First-principles data

DD-r2SCANH with spin-orbit coupling gives Sr₂TaSbO₆ (space group No. 14) an excess of the least direct gap over the band gap by DD-r2SCANH of 0.07 eV.
r2SCAN+rVV10 predicts that orthorhombic Sr₂Ge has an electron effective mass of 0.29 electron masses.
HSE gives BaLa2MgO5 (space group Immm) a magnetic moment of 0.0 μB per atom.
r²SCAN predicts that Co₂H (space group No. 224) has a density of 8.02 g/cm³, an energy above competing phases of 216 meV/atom, a cohesive energy of 3.71 eV/atom and a states at Fermi level of 0.67 per eV per atom.
r2SCAN+rVV10 gives PbIn₂S₄ (space group No. 227) an electron effective mass of 0.48 electron masses.
r2SCAN+rVV10 predicts that SnI₂ (space group No. 164) has a hole mass in the heaviest direction of 1.25 mₑ, a holes' distance to the next band at their edge of 1.42 eV, an electrons' least distance to the next band, among the states near their edge of 0.69 eV, a holes' least distance to the next band, among the states near their edge of 1.30 eV and a mean electron mass within the layers of 0.26 mₑ.
In the lab, LaBi2O4Cl (P21/c) shows a band gap of 2.79 eV (powder, optical absorption edge). r²SCAN gives LaBi₂O₄Cl (space group No. 123) a calculated least direct gap of 2.09 eV.
GGA-PBEsol predicts that Li₂ZnGe (space group No. 194) has a phonon-limited resistivity at 300 K along the best direction of 15.95 μΩ cm, a ratio of the highest to the lowest resistivity by direction of 5.24, a phonon-limited resistivity at 77 K by Ziman's formula of 3.29 μΩ cm, a rise of the phonon-limited resistivity with temperature at 300 K of 0.38 % per K, a Drude lifetime of the electrons at 300 K of 23.2 fs and a plasma energy in PBEsol of 3.11 eV.
r²SCAN gives Pd₆Si₂P (space group No. 189) a magnetic moment of 0.0 μB per atom.
r2SCAN+rVV10 gives K₈OF₃ (space group No. 166) a width of the clear window above the lowest plasmon of 7.43 eV, a width of the hyperbolic range of photon energy of 1.72 eV, a chroma C* of 29, a lightness L* of 58, a redness a* of 20 and a yellowness b* of 21.
r²SCAN gives KNa₂B₃O₆ (space group No. 15) a magnetic moment of 0.0 μB per atom.
r2SCAN, of the electrons alone, at long wavelengths predicts that KAcO₂ (space group No. 141) has a refractive index of 1.871 and a birefringence of 0.032.
In experiments on LaMg2 (Fd-3m), the band gap is 0 eV (C15, a metal, no gap). r²SCAN gives C15 LaMg₂ (space group No. 227) a calculated band gap of 0.0 eV.
GGA-PBEsol predicts that Li₃Ge₂Cl₇ (space group No. 1) has a volume of 20 Å³ per atom.
r²SCAN predicts that Ni₂Po₂Cl (space group No. 139) has a formation energy of -0.2 eV per atom.
r²SCAN gives Ba2HgBr6 (space group R-3) a calculated Kane energy of the transition across the least direct gap of 0.00 eV.